Simulation summary

Crystal & Symmetry & Case & Functional & Result & experimental value \\
\hline
CaGa2P2 & P63/mmc & - & DD-RSH-CAM with spin-orbit coupling & calculated excess of the least direct gap over the band gap by DD-RSH-CAM 0.84 eV & - \\
Hf2ZrN4 & Cmcm & - & r²SCAN & energy of the cheapest swap of two unlike atoms 0.30 eV & - \\
Al2Te2Se & Imm2 & - & r2SCAN+rVV10 & formation energy -0.7 eV per atom & - \\
RbZn4P3 & P4/mmm & - & the study of doping limits (r2SCAN, against HSE06's band edges) & n-type doping limit below the conduction-band bottom -0.12 eV; p-type doping limit above the valence-band top -0.40 eV & - \\
MgCdSi2P4 & I-4 & - & r²SCAN & magnetic moment 0.0 μB per atom & - \\
ZrWO4 & I41/amd & - & r2SCAN+rVV10 & formation energy -2.8 eV per atom & - \\
YPtZn & Pnma & - & r²SCAN & formation energy -1.0 eV per atom & - \\
famatinite Cu3SbS4 & - & - & GGA-PBEsol & shear modulus 28 GPa; Young's modulus 74 GPa & - \\
Ba2ZnTeO6 & Fm-3m & - & r2SCAN+rVV10 & bulk modulus 138 GPa & Ba2ZnTeO6 (12-layer polytype, R-3m): bulk modulus = 108 GPa (powder, synchrotron X-ray diffraction in a diamond anvil cell with neon) \\
ZrMoN & P4/nmm & - & r²SCAN & density 8.26 g/cm³; energy above competing phases 26 meV/atom; states at Fermi level 0.39 per eV per atom & - \\
Ho3Cu7Si4 & C2/m & (201) surface & r²SCAN & work function 3.6 eV & - \\
MnGa2O4 & Fd-3m & - & HSE & formation energy -2.0 eV per atom & - \\
Heusler Co2HfGa & - & (110) surface & r²SCAN & adsorption energy of H by r2SCAN -0.95 eV; adsorption energy of CH3 by r2SCAN 0.18 eV; adsorption energy of H less that of CH3 by r2SCAN -1.13 eV & - \\
CaZn2P2 & P-3m1 & neutral Zn vacancy, Zn-rich & r²SCAN & formation energy 1.9 eV & - \\
Ca2Rh3Ge5 & Ibam & - & r²SCAN & volume 18 Å³ per atom & - \\
Cd2SeS & Pna21 & - & HSE & calculated band gap 1.8 eV & - \\
KSbS2 & C2/c & - & r²SCAN & shear modulus 9 GPa; Young's modulus 24 GPa & - \\
Sc2Co3Ru & P63/mmc & - & r²SCAN & shear modulus 28 GPa; Young's modulus 78 GPa & - \\
Ba3MoN3 & P63/m & - & r²SCAN & density 5.31 g/cm³; energy above competing phases 20 meV/atom; cohesive energy 4.64 eV/atom; states at Fermi level 0.13 per eV per atom & - \\
Cd4BeS5 & I-4 & (210) surface & r2SCAN+rVV10 & surface energy 0.6 J/m² & - \\
Mg2TeI2 & R-3m & - & r2SCAN+rVV10 & calculated band gap 2.1 eV & - \\
Zr3RuO & Cmcm & interstitial Se (Se_i) & r²SCAN & change of the cell's net moment with one Se atom added 0.00 μB & - \\
Zr5GeSb3 & P63/mcm & (11-22) surface & r²SCAN & surface energy 1.2 J/m² & - \\
Gd(OH)2Cl & P21/m & - & r²SCAN & largest atomic moment 6.89 μB; magnetisation 0.00 T; lead of parallel spins over the best other order -1 meV per magnetic atom & - \\
Hg8Cd3WTe12 & P1 & (001) surface & r2SCAN+rVV10 & surface energy 0.2 J/m² & - \\
LaPd2O4 & I41/a & neutral vacancy on the O sublattice (V_O) & r²SCAN & change of the net moment by a vacancy 0.95 μB & - \\
BeAlH5 & P21 & - & r²SCAN & volume 9 Å³ per atom & - \\
NbO & Pm-3m & - & r2SCAN+rVV10 & bulk modulus 265 GPa & - \\
CdRuTe4 & P2/m & - & HSE & calculated band gap 0.0 eV & - \\
θ-CuAl2 & I4/mcm & - & revTPSS & formation energy -0.2 eV per atom & formation enthalpy = -9.75 kcal/mol (298 K) \\
Nd2O2(O2) & C2/m & - & HSE & electronic permittivity 3.78; lowest optical vibration at Γ 103 cm⁻¹; highest vibration at Γ, with the longitudinal shift 945 cm⁻¹ & - \\
Mg2ZnSe2S & Cmc21 & (010) surface & r²SCAN & surface energy 0.5 J/m² & - \\